{"formula": "orthorhombic Zn2NI", "sg": "Pnma", "case": "(001) facet, 11.8-Å-thick slab", "xc": "LDA", "remark": "doubtful: it includes the strain energy of another functional's geometry", "surface formation energy [J m-2]": 0.8}
{"formula": "orthorhombic bismuth indium telluride Bi3InTe6", "sg": "Cmc2_1", "xc": "HSE06", "lattice parameter a [Å]": 12.50, "cell parameter along the b axis [Å]": 15.62, "c-axis length [Å]": 7.376, "mass per unit volume [g cm⁻³]": 6.951, "average nearest-neighbour interatomic distance [Å]": 2.935, "minimum atomic pair distance r_min [Å]": 2.765}
{"formula": "trigonal Zr-Pd-Zn-Al compound Zr2Pd4ZnAl", "sg": "P-3m1", "case": "(10-10) facet, 7.4-Å-thick slab", "xc": "vdW-DF3-opt2", "work function [eV]": 4.2}
{"formula": "CuV2F12", "case": "sheet", "xc": "r2SCAN+rVV10", "highest spin magnetic moment among all atomic sites [μB]": 0.799}
{"formula": "hexagonal La-Pt-Ni-Zn compound La3Pt2NiZn3", "sg": "P-62m", "case": "neutral Pt-on-Zn antisite defect (Pt_Zn), supercell of 27 atoms", "xc": "HSE06", "N(E) within ~0.4 eV of EF [states/eV per atom]": 0.534}
{"formula": "monoclinic CdZn5Se3Te3", "sg": "Cm", "case": "Li atom occupying a Zn lattice site (Li_Zn) (site 3 of 5), 1/15 substitution", "xc": "LDA", "remark": "doubtful: it includes the strain energy of another functional's geometry", "substitutional energy [eV]": -0.5}
{"formula": "cubic Ba-Pt-Sn compound Ba3Pt4Sn4", "sg": "I-43m", "case": "Sb atom occupying a Sn lattice site (Sb_Sn), Sb doping level: 25%", "xc": "HSE06", "N(E) within ~0.4 eV of EF [states/eV per atom]": 0.437}
{"formula": "RaTe (radium telluride)", "case": "thin film exposing the (110) face, thickness ~13 Å, Sr replacing the outermost Ra atoms", "xc": "PBEsol", "conduction band minimum below the vacuum level [eV]": 3.0}
{"formula": "tetragonal tin titanium oxide Sn2TiO4", "sg": "P4_2/mbc", "case": "W atom occupying a Ti lattice site (W_Ti), 1/4 substitution", "xc": "HISS", "remark": "doubtful: the moment doesn't fit the electron count, so bands are partly filled on this k-mesh", "computed widest DOS gap near the Fermi level EF [eV]": 0.245, "computed electronic gap between occupied and empty levels [eV]": 0.000, "total spin magnetic moment of the cell [μB]": 1, "highest spin magnetic moment among all atomic sites [μB]": 0.454, "observed": "undoped Sn2TiO4 (P42/mbc): band gap 1.5 eV (powder, surface photovoltage spectroscopy)"}
{"formula": "perovskite cupric selenite", "sg": "Pnma", "case": "Te atom occupying a Se lattice site (Te_Se), Te doping level: 25%", "xc": "PBEsol+DMFT", "largest local d moment surviving at long times in the paramagnet [μB]": 0.878, "largest instantaneous d-electron local moment [μB]": 0.950}
{"formula": "tetragonal calcium nickel antimonide CaNi4Sb2", "sg": "I4/mcm", "case": "(101) facet, 13.5-Å-thick slab", "xc": "r2SCAN-L", "remark": "doubtful: it includes the strain energy of another functional's geometry", "surface formation energy [J m-2]": 1.1}
{"formula": "Zn4SSe3", "sg": "Cm", "case": "(010) surface, 9.8 Å film", "xc": "HSE06", "computed minimum direct band gap [eV]": 2.943}
{"formula": "SrSi2-type barium silicide", "case": "Be atom occupying a Si lattice site (Be_Si), Be doping level: 12.5%", "xc": "PBEsol", "remark": "doubtful", "total spin magnetic moment of the cell [μB]": 0.156, "highest spin magnetic moment among all atomic sites [μB]": 0.028}
{"formula": "tetragonal lanthanum gold gallium silicide La2Au4GaSi3", "sg": "P-4m2", "case": "neutral La vacancy (V_La), supercell size: 30 atoms, reference: pure elements", "xc": "r2SCAN+rVV10+SOC", "remark": "doubtful: it includes the strain energy of another functional's geometry", "formation enthalpy [eV]": 5.0}
{"formula": "cubic ruthenium copper oxide Ru4Cu3O12", "sg": "Im-3", "case": "N atom occupying an O lattice site (N_O), 1/24 substitution", "xc": "r2SCAN+D3(BJ)-ATM", "remark": "doubtful: it includes the strain energy of another functional's geometry", "substitutional energy [eV]": 2.2}
{"formula": "cubic iridium nickel silicide IrNiSi", "sg": "F-43m", "xc": "PBEsol", "N(E) within ~0.4 eV of EF [states/eV per atom]": 0.408}
{"formula": "orthorhombic copper metagermanate", "xc": "LDA+U", "remark": "not the ground state", "highest spin magnetic moment among all atomic sites [μB]": 0.729}
{"formula": "monoclinic Sr-Pt-Au compound Sr3Pt7Au2", "sg": "C2/m", "case": "neutral Pt-on-Au antisite defect (Pt_Au), supercell size: 36 atoms, reference: pure elements", "xc": "HSE06", "remark": "doubtful: it includes the strain energy of another functional's geometry", "formation enthalpy [eV]": -0.1}
{"formula": "orthorhombic hafnium zirconium nitride Hf2ZrN", "sg": "Pnna", "xc": "r2SCAN", "lattice parameter a [Å]": 5.611, "cell parameter along the b axis [Å]": 5.155, "c-axis length [Å]": 9.807, "mass per unit volume [g cm⁻³]": 10.82, "average nearest-neighbour interatomic distance [Å]": 2.240, "minimum atomic pair distance r_min [Å]": 2.225}
{"formula": "TaAu5", "case": "(10-10) film, about 13 Å thick ({11-20} on the underlying hexagonal axes)", "xc": "PBEsol", "lattice parameter a [Å]": 4.820, "cell parameter along the b axis [Å]": 4.931, "average nearest-neighbour interatomic distance [Å]": 2.749, "thickness t measured between outermost atomic centres [Å]": 11.30}
{"formula": "hexagonal ordered Sc2In0.5Al0.5", "sg": "P-6m2", "case": "(11-20) facet, 4.9-Å-thick slab", "xc": "PBEsol", "work function [eV]": 3.5}
{"formula": "AlB2-type molybdenum diboride", "xc": "r2SCAN+D3(BJ)", "N(E) within ~0.4 eV of EF [states/eV per atom]": 0.463}
{"formula": "tetragonal ordered Sr0.5Ca2.5Zn2", "sg": "P4/mmm", "xc": "BEEF-vdW", "remark": "doubtful: it includes the strain energy of another functional's geometry", "E_form [eV per atom]": -0.2}
{"formula": "BiSF", "sg": "P3m1", "case": "sheet, 2 layers", "xc": "HSE12", "remark": "doubtful", "ionization potential [eV]": 7.8}
{"formula": "tetragonal Ta-Nb-Ga compound Ta2NbGa2", "sg": "P4/mbm", "xc": "r2SCAN", "E_form [eV per atom]": -0.4}
{"formula": "tetragonal AgGaGeSe4", "sg": "I-4", "case": "Ni atom occupying a Ga lattice site (Ni_Ga), 1/5 substitution", "xc": "HSE06", "lattice parameter a [Å]": 5.849, "c-axis length [Å]": 10.49, "avg. dopant–NN distance (4 neighbors) [Å]": 2.354, "volume change per atom [%]": -0.556}
{"formula": "2H-niobium(IV) sulfide", "sg": "P6_3/mmc", "case": "P atom occupying a S lattice site (P_S), P doping level: 25%", "xc": "LDA (VWN)", "N(E) within ~0.4 eV of EF [states/eV per atom]": 0.499}
{"formula": "rhombohedral ordered ZnS0.25Se0.25Te0.5", "sg": "R3m", "case": "Br atom occupying a Se lattice site (Br_Se) (site 2 of 2), 1/6 substitution", "xc": "PBEsol", "remark": "doubtful", "computed widest DOS gap near the Fermi level EF [eV]": 0.282}
{"formula": "orthorhombic Ir-Ni-Cu-Al compound IrNi2CuAl4", "sg": "Pmm2", "case": "neutral Ni vacancy (V_Ni) (site 2 of 4), supercell of 32 atoms", "xc": "r2SCAN+rVV10", "N(E) within ~0.4 eV of EF [states/eV per atom]": 0.304}
{"formula": "orthorhombic Ta-Ti-Rh compound TaTi9Rh6", "sg": "Cmmm", "case": "close dopant pair", "xc": "HSE06", "remark": "doubtful: it includes the strain energy of another functional's geometry", "pairwise interaction energy ΔE_int (positive = repulsive) [eV]": 0.041}
{"formula": "rhombohedral Co-Cu-Al compound CoCuAl5", "sg": "R3m", "case": "(11-20) facet, 5.6-Å-thick slab", "xc": "r2SCAN", "N(E) within ~0.2 eV of EF [states/eV per atom]": 0.404, "spin polarisation near the Fermi level [%]": 3.90, "highest spin magnetic moment among all atomic sites [μB]": 1.728}
{"formula": "rhombohedral FrBe2BO3F2", "sg": "R32", "case": "neutral Fr vacancy (V_Fr), supercell of 36 atoms", "xc": "LAK", "total spin magnetic moment of the cell [μB]": 1, "highest spin magnetic moment among all atomic sites [μB]": 0.083}